HSE06 run on Mg4Ta2WO12 (R-3) finished: theoretical band gap = 4.47 eV
r²SCAN+rVV10 run on Bi2Nb3Te5 (I-43m) finished: bulk modulus = 97 GPa
r2SCAN run on Y4ZrRuRhN (Cc), (30-1) surface finished: surface energy = 1.38 J/m²
r2SCAN run on InRhS3 (I41/amd), (112) surface (remark: may be polar) finished: surface energy = 0.68 J/m²
Boltzmann equation in PET-MAD, on a structure that the potential relaxed and DFT didn't run on Ag2MgSnTe4 (No. 82), temperature: 300 finished: mean lattice thermal conductivity at 300 K by the Boltzmann equation in a learned potential = 1.23 W/(m K), lattice thermal conductivity in its best direction at 300 K by the Boltzmann equation in a learned potential = 1.23 W/(m K), lattice thermal conductivity in its worst direction at 300 K by the Boltzmann equation in a learned potential = 1.22 W/(m K), ratio of the best direction's lattice thermal conductivity to the worst's at 300 K by the Boltzmann equation in a learned potential = 1.01, mean lattice thermal conductivity with one isotope of each element at 300 K by the Boltzmann equation in a learned potential = 1.23 W/(m K), mean width of the phonons, as a share of their frequency, at 300 K by the Boltzmann equation in a learned potential = 4.04 %
r2SCAN run on CaNiC (P42/mmc) finished: shear modulus = 50 GPa, Young's modulus = 128 GPa
Boltzmann transport with scattering in proportion to the density of states (r²SCAN's bands fitted to HSE06's, with spin-orbit coupling) run on Sn3Ge (Pmn21), temperature: 300, bands: hse06, doping: 18 finished: Seebeck coefficient with 10¹⁸ electrons per cm³ at 300 K, with scattering in proportion to the density of states = -35 μV/K, Seebeck coefficient with 10¹⁸ holes per cm³ at 300 K, with scattering in proportion to the density of states = 44 μV/K
r2SCAN run on Li2Cu4GeSi (No. 123) finished: density = 6.38 g/cm³, energy above competing phases = 23 meV/atom, cohesive energy = 3.60 eV/atom, states at Fermi level = 0.22 per eV per atom
r2SCAN run on iron dioxide (FeO2) (No. 136) finished: density = 4.94 g/cm³, energy above competing phases = -11 meV/atom, cohesive energy = 4.87 eV/atom
r2SCAN run on Sc2SbTe (No. 166) finished: formation energy = -1.23 eV per atom
HSE06 run on Ca2PbZr3O9 (Pnma) finished: theoretical least direct gap = 4.52 eV
r²SCAN+rVV10 run on Mg2Pd2GeTe (No. 115) finished: density = 6.51 g/cm³, energy above competing phases = 178 meV/atom, cohesive energy = 3.75 eV/atom, states at Fermi level = 0.33 per eV per atom
r2SCAN run on Ti3Sb (No. 223) finished: theoretical band gap = 0.00 eV; vs measured: band gap 0 eV (A15, a metal, no gap)
r2SCAN run on Ga7N6 (No. 160) finished: density = 6.11 g/cm³, energy above competing phases = 33 meV/atom, cohesive energy = 4.31 eV/atom, states at Fermi level = 0.02 per eV per atom
PBEsol run on Zr3Zn (No. 123) finished: formation energy = -0.13 eV per atom
r²SCAN+rVV10 run on Ca3SnTe4 (No. 166) finished: shear modulus = 27 GPa, Young's modulus = 66 GPa
r²SCAN0, of the electrons alone, at long wavelengths run on Rb3ReO5 (P-1) finished: refractive index = 1.585, birefringence = 0.051
r²SCAN+rVV10 run on NaGeTaO5 (C2/c) finished: change of the mean refractive index with pressure = 2.88 10⁻³ per GPa, largest stress-optic coefficient = 11.11 per TPa, largest acousto-optic figure of merit for longitudinal sound = 2.84 10⁻¹⁵ s³/kg, largest Brillouin figure n⁷p²/ρv = 101 10⁻⁹ m² s/kg
r2SCAN run on TiCo2Be (No. 225) finished: magnetic moment = 0.00 μB per atom
HSE06, on the structure from r²SCAN, of the electrons alone, at long wavelengths run on gadolinium tungstate (Gd2W3O12) (No. 60) finished: birefringence = 0.019, refractive index = 1.609
r²SCAN+rVV10 run on KAuS (No. 63) finished: volume = 29.6 Å³ per atom; vs measured: volume 26.89 Å³/atom (diffraction)
r2SCAN run on ScSnSbO6 (No. 65), temperature: 300 finished: lattice thermal conductivity in its best direction at 300 K by the Boltzmann equation in r2SCAN = 42.57 W/(m K), mean lattice thermal conductivity with one isotope of each element at 300 K by the Boltzmann equation in r2SCAN = 26.92 W/(m K), share of the heat-carrying phonons' scattering that is by four-phonon collisions at 300 K by the Boltzmann equation in r2SCAN = 4.0 %, free path beyond which half of the heat is carried at 300 K by the Boltzmann equation in r2SCAN = 56.1 nm, lattice thermal conductivity along a at 300 K by the Boltzmann equation in r2SCAN = 21.95 W/(m K), lattice thermal conductivity along b at 300 K by the Boltzmann equation in r2SCAN = 14.61 W/(m K)
vdW-DF3-opt2 run on As2TeO8 (No. 12) finished: volume = 12.1 Å³ per atom
r²SCAN+rVV10 run on LiAlSnS4 (No. 82) finished: volume = 22.8 Å³ per atom